DFT (r2SCAN) predicts that Nb3B4 [Immm] (-2.4% biaxial strain in the (100) plane) has a V/N of 10.1 Å3/atom. Measurements on unstrained Nb3B4 (Immm) find a volume of 10.97 Å³/atom (diffraction).
hybrid DFT (HSE06) gives GaZr6Sb [Pm-3] an average DOS within approximately ±0.2 eV of the Fermi level of 1.050 states/eV per atom.
hybrid DFT (HSE06) predicts that Ti2Zr4O3 [C2/m] has a formation energy from the elements of -1.80 eV per atom.
DFT (LDA) gives ferroelectric NbLiO3 a V/N of 10.2 Å3/atom. Experiment gives it a volume of 10.61 Å³/atom (293 K, diffraction).
GFN1-xTB (tight binding) predicts that WTiS2Se2 [Cm] (remark: doubtful: it relaxed to a cell whose proportions differ from the given one's by over 8%) has a bulk modulus K of 49 GPa.
DFT (LDA) predicts that L10 MnIr (+1.5% uniaxial strain along [001]) has an average DOS within approximately ±0.4 eV of the Fermi level of 1.104 states/eV per atom and a max. atomic spin moment m_s of 2.213 Bohr magnetons.
DFT (r2SCAN) predicts that BiNb2Na3O9 [P-3m1] (remark: doubtful) has a harmonic average of the effective mass of holes over crystal directions of 1.536 mₑ.
DFT (r2SCAN) predicts that Fe3Se [Cmcm] has a magnetization M of 2.18 μ_B/atom.
DFT (PBEsol) predicts that Al3Cu3NbTa [P4mm] (remark: without LO-TO splitting) has an ω_max(Γ) of 348 cm-1.
DFT (LDA) gives FeAgNi [I4mm] an average DOS within approximately ±0.2 eV of the Fermi level of 0.984 states/eV per atom, a ⟨v_F⟩ of 3.002 10⁵ m/s, a spin polarisation near the Fermi level of -67.55 % and a max. atomic spin moment m_s of 2.629 Bohr magnetons.
PET-OMat-S (machine-learned potential) gives Cs8AsPI2 [C2/m] a formation energy from the elements of -0.70 eV per atom.
EAM (force field) predicts that AlMo [Pmma] has a V/N of 17.6 Å3/atom.
r²SCAN+rVV10 gives ordered Mg0.5Zn0.5O [P-4m2] a V/N of 11.7 Å3/atom.
DFT (r2SCAN) predicts that MgTaZn2 [Fm-3m] has a formation energy from the elements of 0.22 eV per atom.
hybrid DFT (HSE06) gives BaZrSiO5 [C2/c] a harmonic average of the effective mass of holes over crystal directions of 1.983 mₑ and a highest phonon frequency at q = 0 for the cell used in the calculation of 940.2 cm-1.
DFT (PBEsol) gives PtTa4 [I4/m] an average DOS within approximately ±0.4 eV of the Fermi level of 0.755 states/eV per atom, a Voigt–Reuss–Hill shear modulus of 82.63 GPa, an aggregate Young's modulus Y (VRH) of 221.4 GPa, an elastic constant C11 of 336.1 GPa, an elastic constant C12 of 168.0 GPa and an elastic constant C13 of 188.5 GPa.
HISS+SOC gives W3SiGe5 [C2] (+5.4% shear strain between [001] and [010]) an E_strain of 16.39 meV/atom and a tangential stress of 6.835 GPa.
DFT (PBEsol) predicts that AlGa2BSb4 [P3m1] has an average DOS within approximately ±0.2 eV of the Fermi level of 0.056 states/eV per atom.
DFT (r2SCAN) gives ScSb [P6_3/mmc] a ρλ figure of merit for c-axis transport of 74.59 10⁻¹⁶ Ω m².
DFT (PBEsol) gives YZr3 [P63/mmc] a ρ(300 K) of 48.4 uOhm cm.
OFR2 gives MgAuCa2 [P4/mmm] a V/N of 25.5 Å3/atom.
PET-OMat-S (machine-learned potential) predicts that Ni9Mo2Ti [Fmmm] has a V/N of 11.8 Å3/atom.
DFT (PBEsol) gives PdErSb [F-43m] (remark: doubtful: the run may have ended in a false, metastable or unconverged electronic or spin state) a magnetization M of 0.90 μ_B/atom.
DFT (PBEsol) predicts that InBSb2 [P-4m2] (+0.8% uniaxial strain along [001]) (remark: doubtful) has a 300 K lattice-scattering resistivity in the basal plane of 79.55 uOhm cm, a phonon contribution to the c-axis resistivity at 300 K of 86.24 uOhm cm, an electron-phonon interaction constant lambda of 0.179 and an electron mean free path at 300 K of 11.67 nm.
PBEsol+DMFT gives 3R-MoSe2 [R3m] a highest long-lived on-site d-electron moment in the paramagnetic (PM) phase of 0.050 Bohr magnetons and a largest instantaneous d-shell magnetic moment of 1.756 Bohr magnetons.
PET-OMAD-S (machine-learned potential) gives YLaCa4Se6 [C2/m] a shear sound speed (polycrystalline) of 2.490 km s⁻¹ and a θ_D from the mean sound velocity of 281.8 K.
r²SCAN+D3(BJ)-ATM gives Au2IrMg3 [P4/mmm] a V/N of 16.3 Å3/atom.
WC gives TiCrRu4Ir2 [Cmmm] an average DOS within approximately ±0.4 eV of the Fermi level of 0.991 states/eV per atom.
hybrid DFT (HSE06) gives AlInAsBi [Pmm2] (on the lattice of AlInSbBi) (remark: without LO-TO splitting) an ω_max(Γ) of 284 cm-1.
r²SCAN+D3(BJ) gives 2H-WSe2 an a-axis length of 3.299 Å, a c of 13.07 Å, a D_calc of 9.211 g/cm^3, a mean nearest-neighbour (NN) spacing of 2.530 Å, a shortest center-to-vertex distance in the Se coordination polyhedron of 2.530 Å and a maximum first-shell bond length around selenium of 2.530 Å. Measurements on it find a = 3.282, c = 12.96 Å (2H hexagonal, quoted from earlier work) and a density of 9.2 g/cm³ (hexagonal, 298 K).
optB86b-vdW predicts that Rh9V2Ti [P-3m1] (remark: doubtful: it includes the strain energy of another functional's geometry) has a formation energy from the elements of -0.47 eV per atom.
DFT (PBEsol) gives YAl2B2N5 [Imm2] a calculated E_g of 0.80 eV.